We ran PET-OMAD-S (machine-learned potential) on In3As2Sb (space group I-4m2) and found that its polycrystalline shear modulus in the Voigt-Reuss-Hill approximation is 21.81 GPa, its E_Hill is 56.83 GPa, its stiffness matrix element C11 is 82.70 GPa, its stiffness matrix element C12 is 22.99 GPa, its stiffness matrix element C13 is 38.83 GPa and its stiffness matrix element C33 is 65.67 GPa.

When rhombohedral IrCoSi4 (space group R-3m, #166) is calculated with MACE-MPA-0 (machine-learned potential), the polycrystalline shear modulus in the Voigt-Reuss-Hill approximation is 37.91 GPa, the E_Hill is 106.0 GPa, the stiffness matrix element C11 is 228.7 GPa, the stiffness matrix element C12 is 142.1 GPa, the stiffness matrix element C13 is 146.3 GPa and the stiffness matrix element C33 is 248.1 GPa.

When GeC3 (space group P-4m2) is calculated with PET-OMAD-S (machine-learned potential), the polycrystalline shear modulus in the Voigt-Reuss-Hill approximation is 222.7 GPa, the E_Hill is 520.9 GPa, the stiffness matrix element C11 is 587.4 GPa, the stiffness matrix element C12 is 46.46 GPa, the stiffness matrix element C13 is 118.0 GPa and the stiffness matrix element C33 is 637.2 GPa.

We ran PET-OMat-S (machine-learned potential) on rhombohedral LiY3Pd2Mg2 (space group R-3m, #166) and found that its polycrystalline shear modulus in the Voigt-Reuss-Hill approximation is 9.76 GPa, its E_Hill is 27.23 GPa, its stiffness matrix element C11 is 62.05 GPa, its stiffness matrix element C12 is 45.18 GPa, its stiffness matrix element C13 is 43.90 GPa and its stiffness matrix element C33 is 40.31 GPa.

When monoclinic Ta2Nb5P7 (space group C2/m, #12) is calculated with MACE-MPA-0 (machine-learned potential), the polycrystalline shear modulus in the Voigt-Reuss-Hill approximation is 69.05 GPa and the E_Hill is 177.8 GPa.

We ran optB88-vdW on zinc-blende Si0.5Sn0.5 and found that its polycrystalline shear modulus in the Voigt-Reuss-Hill approximation is 37.44 GPa, its E_Hill is 90.49 GPa, its total energy with respect to the R-3m structure is -90.08 meV/atom, its Poisson's ratio from the Hill-averaged bulk and shear moduli is 0.208 and its HV (empirical estimate) is 5.654 GPa.

When tetragonal ordered In0.5Ga0.5N (space group P-4m2, #115) is calculated with SevenNet-l3i5 (machine-learned potential), the polycrystalline shear modulus in the Voigt-Reuss-Hill approximation is 65.79 GPa, the E_Hill is 171.8 GPa, the stiffness matrix element C11 is 258.4 GPa, the stiffness matrix element C12 is 58.17 GPa, the stiffness matrix element C13 is 123.1 GPa and the stiffness matrix element C33 is 199.8 GPa.

We ran MACE-MPA-0 (machine-learned potential) on tetragonal La2PN (space group P4/mmm, #123) and found that its polycrystalline shear modulus in the Voigt-Reuss-Hill approximation is 52.15 GPa, its E_Hill is 130.0 GPa, its stiffness matrix element C11 is 158.5 GPa, its stiffness matrix element C12 is 68.01 GPa, its stiffness matrix element C13 is 38.09 GPa and its stiffness matrix element C33 is 165.7 GPa.

Experiment gives AlAs (F-43m) a shear modulus of 42.4 GPa and a Young's modulus of 116 GPa. We ran PBEsol+D3(BJ) on wurtzite AlAs and found that its polycrystalline shear modulus in the Voigt-Reuss-Hill approximation is 37.70 GPa, its E_Hill is 97.20 GPa, its stiffness matrix element C11 is 132.8 GPa, its stiffness matrix element C12 is 55.66 GPa and its stiffness matrix element C13 is 40.57 GPa.

We ran PET-OMat-S+D3(BJ) (machine-learned potential) on orthorhombic Ga2AlPAs2 (space group Imm2, #44) and found that its polycrystalline shear modulus in the Voigt-Reuss-Hill approximation is 41.71 GPa and its E_Hill is 105.2 GPa.

When orthorhombic Na2AgCuO4 (space group Amm2, #38) is calculated with SevenNet-0 (machine-learned potential), the polycrystalline shear modulus in the Voigt-Reuss-Hill approximation is 12.28 GPa and the E_Hill is 33.41 GPa.

We ran PET-MAD-S 1.6 (machine-learned potential) on ScLuF6 (space group P2/m) and found that its polycrystalline shear modulus in the Voigt-Reuss-Hill approximation is 43.29 GPa, its E_Hill is 112.8 GPa, its Poisson's ratio from the Hill-averaged bulk and shear moduli is 0.303, its longitudinal acoustic velocity (polycrystalline average) is 5.324 km/s, its transverse elastic wave velocity in the polycrystal is 2.832 km/s and its elastic Debye temperature θD is 402.3 K.

When orthorhombic SrPbHf2O6 (space group Pmm2, #25) is calculated with MACE-MPA-0 (machine-learned potential), the polycrystalline shear modulus in the Voigt-Reuss-Hill approximation is 69.58 GPa, the E_Hill is 180.6 GPa, the Poisson's ratio from the Hill-averaged bulk and shear moduli is 0.297, the longitudinal acoustic velocity (polycrystalline average) is 5.297 km/s, the transverse elastic wave velocity in the polycrystal is 2.844 km/s and the elastic Debye temperature θD is 388.3 K.

Measurements on MgO (Fm-3m) find a shear modulus of 132 GPa (periclase, 298 K, polycrystalline average), a Young's modulus of 310 GPa (ceramic, typical value), a C11 of 297.08 GPa (single crystal, 298 K), a C12 of 95.36 GPa (single crystal, 298 K), a C44 of 156.1 GPa (single crystal, 298 K, adiabatic) and a Poisson's ratio of 0.182 (periclase, 298 K, isotropic average from single crystal, ultrasonic interferometry). When MgO is calculated with PET-OMat-S (machine-learned potential), the polycrystalline shear modulus in the Voigt-Reuss-Hill approximation is 116.9 GPa, the E_Hill is 279.5 GPa, the stiffness matrix element C11 is 271.9 GPa, the stiffness matrix element C12 is 93.23 GPa, the stiffness matrix element C44 is 140.0 GPa and the Poisson's ratio from the Hill-averaged bulk and shear moduli is 0.195.

In experiments on HfO2 (P21/c), the shear modulus is 109.2 GPa (powder, sonic resonance at room temperature), the Young's modulus is 283.6 GPa (powder, sonic resonance at room temperature) and the Debye temperature is 484 K (polycrystal, from elastic constants, from sonic-resonance elastic moduli). In experiments on HfO2 (phase not stated), the Poisson's ratio is 0.25 (bulk value). When monoclinic HfO2 is calculated with MACE-MPA-0 (machine-learned potential), the polycrystalline shear modulus in the Voigt-Reuss-Hill approximation is 92.18 GPa, the E_Hill is 240.6 GPa, the Poisson's ratio from the Hill-averaged bulk and shear moduli is 0.305, the longitudinal acoustic velocity (polycrystalline average) is 5.757 km/s, the transverse elastic wave velocity in the polycrystal is 3.050 km/s and the elastic Debye temperature θD is 446.3 K.

We ran PBE+D3(BJ) on hexagonal GaBNAs (space group P-6m2, #187) (remark: doubtful) and found that its polycrystalline shear modulus in the Voigt-Reuss-Hill approximation is 43.27 GPa, its E_Hill is 108.4 GPa, its stiffness matrix element C11 is 385.7 GPa, its stiffness matrix element C12 is 136.2 GPa, its stiffness matrix element C13 is 1.73 GPa and its stiffness matrix element C33 is 28.87 GPa.

We ran DFT-PBEsol on tetragonal KAgO (space group I4/mmm, #139) and found that its polycrystalline shear modulus in the Voigt-Reuss-Hill approximation is 14.07 GPa, its E_Hill is 36.88 GPa, its stiffness matrix element C11 is 58.92 GPa, its stiffness matrix element C12 is 28.17 GPa and its stiffness matrix element C13 is 15.52 GPa.

We ran DFT-PBE on cubic Hf3SiO8 (space group P-43m, #215) (in the unit cell of Hf3TiO8) and found that its polycrystalline shear modulus in the Voigt-Reuss-Hill approximation is 76.44 GPa, its E_Hill is 204.2 GPa, its stiffness matrix element C11 is 341.6 GPa, its stiffness matrix element C12 is 139.5 GPa and its stiffness matrix element C44 is 63.33 GPa.

When tetragonal ordered Al0.25Sc0.5In0.25N (space group P4/mmm, #123) is calculated with SevenNet-0 (machine-learned potential), the polycrystalline shear modulus in the Voigt-Reuss-Hill approximation is 112.8 GPa, the E_Hill is 284.6 GPa, the stiffness matrix element C11 is 337.6 GPa, the stiffness matrix element C12 is 140.2 GPa, the stiffness matrix element C13 is 127.9 GPa and the stiffness matrix element C33 is 328.1 GPa.

When tetragonal ordered HgS0.8Te0.2 (space group I-4m2, #119) is calculated with Stillinger-Weber (force field), the polycrystalline shear modulus in the Voigt-Reuss-Hill approximation is 20.15 GPa, the E_Hill is 54.49 GPa, the stiffness matrix element C11 is 86.80 GPa, the stiffness matrix element C12 is 43.36 GPa, the stiffness matrix element C13 is 52.56 GPa and the stiffness matrix element C33 is 83.12 GPa.

We ran MACE-MPA-0 (machine-learned potential) on tetragonal Ga2AlP2As (space group I-4m2, #119) and found that its polycrystalline shear modulus in the Voigt-Reuss-Hill approximation is 41.58 GPa, its E_Hill is 106.7 GPa, its stiffness matrix element C11 is 145.8 GPa, its stiffness matrix element C12 is 35.98 GPa, its stiffness matrix element C13 is 63.98 GPa and its stiffness matrix element C33 is 119.6 GPa.

When Mg5HgO6 (space group P2/m) is calculated with MACE-MPA-0 (machine-learned potential), the polycrystalline shear modulus in the Voigt-Reuss-Hill approximation is 71.72 GPa, the E_Hill is 183.7 GPa, the Poisson's ratio from the Hill-averaged bulk and shear moduli is 0.280, the longitudinal acoustic velocity (polycrystalline average) is 6.535 km/s, the transverse elastic wave velocity in the polycrystal is 3.610 km/s and the elastic Debye temperature θD is 546.7 K.

We ran DFT-PBE on trigonal ordered CuIn0.5Ga0.5O2 (space group P-3m1, #164) and found that its polycrystalline shear modulus in the Voigt-Reuss-Hill approximation is 41.64 GPa, its E_Hill is 112.9 GPa, its stiffness matrix element C11 is 171.5 GPa, its stiffness matrix element C12 is 78.25 GPa and its stiffness matrix element C13 is 94.94 GPa.

We ran MACE-MPA-0 (machine-learned potential) on rhombohedral Cd2AsI (space group R-3m, #166) and found that its polycrystalline shear modulus in the Voigt-Reuss-Hill approximation is 6.09 GPa, its E_Hill is 17.34 GPa, its stiffness matrix element C11 is 59.70 GPa, its stiffness matrix element C12 is 33.46 GPa, its stiffness matrix element C13 is 24.31 GPa and its stiffness matrix element C33 is 59.71 GPa.

We ran MACE-MPA-0 (machine-learned potential) on tetragonal FeCu (space group I4_1/amd, #141) and found that its polycrystalline shear modulus in the Voigt-Reuss-Hill approximation is 55.49 GPa, its E_Hill is 148.2 GPa, its stiffness matrix element C11 is 180.7 GPa, its stiffness matrix element C12 is 131.3 GPa, its stiffness matrix element C13 is 134.6 GPa and its stiffness matrix element C33 is 189.7 GPa.

When triclinic MgZrS3 (space group P1, #1) is calculated with MACE-MPA-0 (machine-learned potential), the polycrystalline shear modulus in the Voigt-Reuss-Hill approximation is 20.34 GPa, the E_Hill is 45.12 GPa, the Poisson's ratio from the Hill-averaged bulk and shear moduli is 0.109, the longitudinal acoustic velocity (polycrystalline average) is 3.849 km/s, the transverse elastic wave velocity in the polycrystal is 2.549 km/s and the elastic Debye temperature θD is 294.3 K.

When monoclinic Na2BiSbTe4 (space group C2/m, #12) is calculated with PET-OMat-S (machine-learned potential), the polycrystalline shear modulus in the Voigt-Reuss-Hill approximation is 14.87 GPa, the E_Hill is 37.67 GPa, the Poisson's ratio from the Hill-averaged bulk and shear moduli is 0.267, the longitudinal acoustic velocity (polycrystalline average) is 2.896 km/s, the transverse elastic wave velocity in the polycrystal is 1.634 km/s and the elastic Debye temperature θD is 168.6 K.

When BN (P63/mmc) is measured, the Young's modulus is 33.8 GPa (hexagonal, ceramic, 298 K, hot-pressed, perpendicular to pressing direction). When BN (zincblende, F-43m) is measured, the shear modulus is 410 GPa (ceramic, resonance ultrasound spectroscopy with micromechanics correction). We ran rev-vdW-DF2 on h-BN and found that its polycrystalline shear modulus in the Voigt-Reuss-Hill approximation is 92.93 GPa, its E_Hill is 227.8 GPa and its total energy with respect to the R3m structure is 2.44 meV/atom.

We ran PET-MAD-S 1.6 (machine-learned potential) on GaInSb2 (space group P3m1) and found that its polycrystalline shear modulus in the Voigt-Reuss-Hill approximation is 24.62 GPa, its E_Hill is 62.35 GPa, its stiffness matrix element C11 is 79.66 GPa, its stiffness matrix element C12 is 29.91 GPa, its stiffness matrix element C13 is 21.43 GPa and its stiffness matrix element C33 is 95.42 GPa.

We ran PET-OMat-S (machine-learned potential) on NaCuSe (space group P4/nmm) and found that its polycrystalline shear modulus in the Voigt-Reuss-Hill approximation is 19.94 GPa, its E_Hill is 51.55 GPa, its stiffness matrix element C11 is 84.05 GPa, its stiffness matrix element C12 is 17.27 GPa, its stiffness matrix element C13 is 27.48 GPa and its stiffness matrix element C33 is 61.46 GPa.

We ran Stillinger-Weber (force field) on rhombohedral ordered ZnS0.6Se0.2Te0.2 (space group R3m, #160) and found that its polycrystalline shear modulus in the Voigt-Reuss-Hill approximation is 36.27 GPa, its E_Hill is 96.93 GPa, its stiffness matrix element C11 is 167.5 GPa, its stiffness matrix element C12 is 84.30 GPa, its stiffness matrix element C13 is 65.17 GPa and its stiffness matrix element C33 is 134.0 GPa.

When SnOS (space group P213) is calculated with DFT-PBE, the polycrystalline shear modulus in the Voigt-Reuss-Hill approximation is 10.75 GPa, the E_Hill is 31.04 GPa, the stiffness matrix element C11 is 101.4 GPa, the stiffness matrix element C12 is 88.90 GPa, the stiffness matrix element C44 is 15.41 GPa and the Poisson's ratio from the Hill-averaged bulk and shear moduli is 0.444.